DFT results

cubic RhZnTe [#216], lattice fixed to that of MnRhTe; WC; theoretical bandgap energy 0.00 eV
Co9B2Ge4 [I-42m], +3% uniaxial strain along [001]; r2SCAN; theoretical bandgap energy 0.00 eV
tetragonal Ga2AgNaTe4 [#121]; HSE06; theoretical bandgap energy 0.89 eV
UHg2 [P6/mmm]; HISS; theoretical bandgap energy 0.00 eV
orthorhombic SnK2As2 [#72], ε_[010] = -1.6%, uniaxial; HSE06; theoretical bandgap energy 1.64 eV
SO3 [P-421c], at 1 GPa; LC-ωPBE; theoretical bandgap energy 13.52 eV
trigonal Ni2CeMgP2 [#164]; N12-SX; theoretical bandgap energy 0.00 eV
tetragonal Rb2GeBr2I2 [#139], +2% biaxial strain in (001), no Poisson relaxation; vdW-DF3-opt2; theoretical bandgap energy 1.44 eV
triclinic C8H8O2Te2 [#2], under biaxial strain of +1% in the (001) plane; rVV10; theoretical bandgap energy 0.00 eV
trigonal In3CuAg4 [#156]; HSE06; theoretical bandgap energy 0.00 eV
orthorhombic Ni4FeMn [#47]; PBEsol+DMFT; theoretical bandgap energy 0.00 eV
VNi7 [P-6m2], on the lattice of HfNi7; r2SCAN (remark: doubtful); theoretical bandgap energy 0.00 eV
tetragonal Mo2WSiN2 [#99]; LAK; theoretical bandgap energy 0.00 eV
Rb3AlF6 [I4/mmm]; evGW0@PBEsol; theoretical bandgap energy 9.77 eV
orthorhombic Co5RhMo2 [#38]; HSE06; theoretical bandgap energy 0.00 eV
ZrMnIr [Imma], +0.75% biaxial strain in the (001) plane; r2SCAN; theoretical bandgap energy 0.00 eV
Ni3Si [Fm-3m], on the lattice of Mn3Si; HISS; theoretical bandgap energy 0.00 eV [lab value: unstrained Ni3Si (Pm-3m): band gap 0 eV (metallic, no gap)]
ZnCdHg4S2Se4 [Cm]; HSE06; theoretical bandgap energy 0.67 eV
tetragonal aluminum monoselenide [#139]; HSE06; theoretical bandgap energy 0.65 eV
monoclinic Cu2SiS3 [Cc], at 5 GPa; r2SCAN0; theoretical bandgap energy 3.60 eV [lab value: Cu2SiS3 (Cc) at ambient pressure: band gap 2.56 eV (powder)]
tetragonal PdIr3Sc2Si4 [#115]; HSEsol; theoretical bandgap energy 0.00 eV
hexagonal BiPd2Te [#187]; HISS; theoretical bandgap energy 0.00 eV
trigonal ordered TiS1.5Te0.5 [#156], external pressure of 4 GPa; HSE12s; theoretical bandgap energy 0.00 eV
CsCl-type thallium bromide [#221]; GW (G₀W₀@HSE06); theoretical bandgap energy 3.49 eV [lab value: band gap 2.68 eV (CsCl type)]